DFT results

Crystal	Space group	Case	Theory	Calculated energy band gap [eV]	experiment
ZnInGaTe3S	P1	-	hybrid DFT (HSE06)	1.76	-
AgGaCl3Br	P1	+2% uniaxial strain along [100], other dimensions held	HISS	5.40	-
AgAuTe2	P3m1	-	DFT (r2SCAN)	0.00	-
Al5C3N	P63mc	under uniaxial strain of -0.5% in the [11-20] direction	HISS	2.00	unstrained Al5C3N (alloy, P63/mmc): band gap = 2.2 eV
La6Cu2SiGeSe14	P3	uniaxially strained by -3.6% along [1-100], zero transverse strain	DFT (LDA)	1.30	-
Ca3MgCuAg	I4/mmm	-	hybrid DFT (HSE06)	0.00	-
CaPbSSe	R3m	-	hybrid DFT (HSE06)	2.22	-
KAg3ZrSe4	P-43m	under uniaxial strain of -0.8% in the [110] direction	HISS	2.44	-